DFT results

[DFT-PBE] Si3Sn [P-4m2], -1.6% biaxial strain in the (001) plane: average volume per atom = 23.4 Å³ per atom
[DFT-PBE] Sr2HfSnO6 [Fm-3m]: average volume per atom = 14.0 Å³ per atom
[DFT-PBEsol] NiFe [R-3m]: average volume per atom = 10.7 Å³ per atom; vs experiment: NiFe (P4/mmm): volume 11.49 Å³/atom (diffraction)
[PBE+U] vanadium rhodium oxide VRh2O6 [P4_2/mnm]: average volume per atom = 10.5 Å³ per atom
[DFT-PBEsol] magnesium germanium nitride (MgGeN2) [R3m], at 10 GPa: average volume per atom = 11.3 Å³ per atom
[SevenNet-0 (machine-learned potential)] strontium ruthenium niobium oxide Sr2RuNbO6 [C2/m], +2% uniaxial strain along [010]: average volume per atom = 13.1 Å³ per atom
[DFT-PBEsol] Sc2GeSiO7 [Cm]: average volume per atom = 11.9 Å³ per atom
[PW91] germanium dioxide (GeO2) [P3_121], at 6 GPa: average volume per atom = 12.6 Å³ per atom; vs experiment: GeO2 (P42/mnm) at ambient pressure: volume 9.22 Å³/atom (diffraction)